DFT results

D022 Pd₃Ta, As-on-Ta substitution (As(Ta)), 1/9 substitution by DFT-PBEsol -> density of electronic states g(E) within roughly 0.4 eV on either side of the Fermi level 0.414 states/eV per atom
monoclinic Zn₂Pt₄Sc₇Zr (C2/m), two solute atoms near each other by r²SCAN+rVV10 -> density of electronic states g(E) within roughly 0.4 eV on either side of the Fermi level 0.648 states/eV per atom
monoclinic BeCsBr₃ (C2/m), Te-on-Br substitution (Te(Br)) (5-fold site), 1/24 substitution by DFT-HSE06 -> computed maximum gap around the Fermi energy 2.868 eV, computed energy of the lowest unoccupied state relative to the highest occupied state 1.496 eV, total spin moment m_s of the cell 1 μB
trigonal trihydrogen hexacyanocobaltate (CoC₆N₆H₃) (P3̄1m), neutral interstitial Li atom (Liᵢ), 32-atom supercell, elemental reference states by SevenNet-0 (machine-learned potential) -> formation enthalpy -3.30 eV
orthorhombic WRuO₅ (Pmma), P-on-O substitution (P(O)) (next to 2 Ru), 1/20 substitution by DFT-HSE06 -> density of electronic states g(E) within roughly 0.4 eV on either side of the Fermi level 0.141 states/eV per atom
Hf2NbAg (P4/mmm) by SevenNet-l3i5 (machine-learned potential) (remark: doubtful: it relaxed to a cell whose proportions differ from the given one's by over 8%) -> G_H 20.81 GPa, Young's modulus (Voigt–Reuss–Hill average) 59.06 GPa, elastic stiffness coefficient c11 145.6 GPa, elastic stiffness coefficient c12 97.02 GPa, elastic stiffness coefficient c13 120.2 GPa, elastic stiffness coefficient c33 127.1 GPa
monoclinic ordered In₀.₅Ga₀.₅Se₀.₂₅Te₀.₇₅ (Cm) by OFR2 -> density of electronic states g(E) within roughly 0.4 eV on either side of the Fermi level 0.398 states/eV per atom
tetragonal Pt₆Mg₂B (P4/mmm), neutral Pt vacancy (V(Pt)) (14-fold site), 36-atom supercell, elemental reference states by DFT-HSE06 (remark: doubtful: it includes the strain energy of another functional's geometry) -> formation enthalpy 0.92 eV
Ba2YS3 (P-3m1), (11-20) surface, 12.5 Å film by PET-OMAD-S (machine-learned potential) -> surface energy per unit area 0.71 J/m2
orthorhombic Pd₅Rh (Cmmm), (010) slab, 17.4 Å thick film by vdW-DF-cx -> density of electronic states g(E) within roughly 0.2 eV on either side of the Fermi level 2.106 states/eV per atom
triclinic ordered Ge₁.₅Si₅.₅C (P1), B-on-C substitution (B(C)) (next to 4 Si), 1/4 substitution by DFT (LDA) (remark: doubtful: it includes the strain energy of another functional's geometry) -> energy of substitution -1.06 eV
orthorhombic scandium orthovanadate (ScVO₄) (Cmcm), Nb-on-vanadium substitution (Nb(V)), 1/6 substitution by DFT-HSE06 -> computed maximum gap around the Fermi energy 4.799 eV, computed energy of the lowest unoccupied state relative to the highest occupied state 4.799 eV [lab value: undoped ScVO4 (I41/amd): optical gap 3.49 eV (77 K, lowest band of the luminescence excitation spectrum)]
rhombohedral HfMgAs₂ (R3m), Bi-on-As substitution (Bi(As)) (site 1 of 2), 1/32 substitution by DFT-r2SCAN -> a 3.852 Å, cell parameter along the c axis 19.72 Å, average distance from the dopant site to its 6 nearest neighbors 2.926 Å, volume change per atom 1.047 %
SrCrO4 (I41/a) by MACE-MPA-0 (machine-learned potential) -> atomic volume 14.4 A^3/atom [lab value: SrCrO4 (P21/c): volume 14.26 Å³/atom (diffraction)]
cubic RuMg₂H₆ (Fm3̄m), (111) slab, 15.2 Å thick film by DFT-PBEsol -> surface energy per unit area 0.56 J/m2
Ag3Te2 (P-421m) by AM05 -> density of electronic states g(E) within roughly 0.2 eV on either side of the Fermi level 0.728 states/eV per atom